Computed values

crystal, symmetry, case, method, remark, result, measured
Hf3Se5S, -, "two-dimensional structure, in-plane strain: +1.6%, biaxial", PBE, -, average nearest-neighbor distance 2.639 Å; height difference Δz between the highest and lowest atoms 3.125 Å; d_min(S–first shell) 2.563 Å; longest S–neighbour distance in the first coordination sphere 2.563 Å, -
Cd8S4Se3Te, Pm, -, PBE, -, formation energy -0.6 eV per atom, -
TeCrO6, Amm2, on the lattice of WCrO6, r²SCAN+rVV10, -, density of states within about 0.2 eV of the Fermi energy 0.126 states/eV per atom, -
CuPt-ordered InGaSb2, R3m, (0001) plane strained biaxially by +1.5%, WC, -, cell volume per atom 33 Å³ per atom, -
CuBiS2, Amm2, -, PET-OMAD-S (machine-learned potential), -, cell volume per atom 20 Å³ per atom, CuBiS2 (Pnma): volume = 21.81 Å³/atom (diffraction)
Zr5VN6, C2/m, -, PBEsol, -, formation energy -1.8 eV per atom, -
cubic ReO3, Pm-3m, -, optB88-vdW, -, cell volume per atom 13 Å³ per atom, volume = 13.02 Å³/atom (diffraction)
Cs3BrI2, P4/mmm, (001) plane strained biaxially by +0.5%, LDA, -, harmonic mean of the directional hole effective masses 1.047 m0; E_strained − E_unstrained 0.247 meV per atom; average of the two in-plane principal stresses (tension taken as positive) 0.190 GPa, -
K2TaBiS6, P4/mmm, -, SevenNet-0 (machine-learned potential), -, formation energy -0.6 eV per atom, -
Hf5CN4, R-3m, (0001) plane strained biaxially by +1%, PBEsol, -, lattice parameter a 3.229 Å; unit-cell parameter c 38.72 Å; crystallographic density D_x 13.69 g/cm3; average nearest-neighbor distance 2.257 Å; d_min(N–first shell) 2.251 Å; longest N–neighbour distance in the first coordination sphere 2.302 Å, -
CrMn2ScN, P4/mmm, -, PET-OMat-S (machine-learned potential), -, formation energy -0.3 eV per atom, -
GaAlBN3, P3m1, -, mBJ, -, CBM effective mass 0.33 m0, -
rutile-type calcium bromide, P42/mnm, "[110] axis strained by +2%, remaining dimensions unchanged", PBEsol, -, "orientationally averaged electronic relative permittivity ε_r,∞ 3.210; long-wavelength index of refraction (isotropic average) 1.792", -
alpha-stannous oxide, -, "(100) plane strained biaxially by +1.6%, remaining dimensions unchanged", PBE+D3(BJ), without LO-TO splitting, highest optical phonon frequency at Γ 435 cm⁻¹, -
TiZr2TaSi4, Pmm2, -, PET-OMAD-S (machine-learned potential), -, lowest q = 0 optical phonon frequency ν_opt (minus sign if imaginary) -68.63 cm⁻¹, -
MnNiP2, P-3m1, -, PET-OMat-S (machine-learned potential), -, cell volume per atom 13 Å³ per atom, -
ZrTaSi2, R-3m, constrained to the TiTaSi2 lattice, PBE, -, average nearest-neighbor distance 2.540 Å; avg. NN distance at the Zr site (6 neighbors) 2.599 Å, -
Bi2TiFeO6, Amm2, -, MACE-MPA-0 (machine-learned potential), -, cell volume per atom 16 Å³ per atom, -
Mo2SSe3, -, "two-dimensional structure, uniaxial ΔL/L_0 = +1% along the in-plane direction orthogonal to a shortest lattice vector", PBE+rVV10L, -, "E_strained − E_unstrained 1.018 meV per atom; in-plane uniaxial stress (+ tensile, − compressive) 1.090 N/m", -
tin(IV) selenide (SnSe2), -, "two-dimensional structure, ΔL/L_0 = +2.4% along the in-plane direction orthogonal to a shortest lattice vector, other dimensions clamped", PBE, -, CBM depth below vacuum 5.4 eV, -
BST50 (BaSrTi2O6), P4/mmm, -, PET-OMAD-S (machine-learned potential), -, cell volume per atom 12 Å³ per atom, -
CoAg, P-6m2, -, MACE-MPA-0 (machine-learned potential), without LO-TO splitting, highest optical phonon frequency at Γ 189 cm⁻¹, -
InGaAlN3, P3m1, -, PBE, -, single-crystal elastic constant C33 340.0 GPa; single-crystal elastic constant C44 66.40 GPa; ν_VRH 0.277; empirical Vickers hardness estimate 12.28 GPa; polycrystalline longitudinal sound velocity 6.922 km/s; transverse elastic wave velocity in the polycrystal 3.845 km/s, -
Al3PBiSb, P3m1, -, PET-OMat-S (machine-learned potential), -, lowest q = 0 optical phonon frequency ν_opt (minus sign if imaginary) 38.37 cm⁻¹, -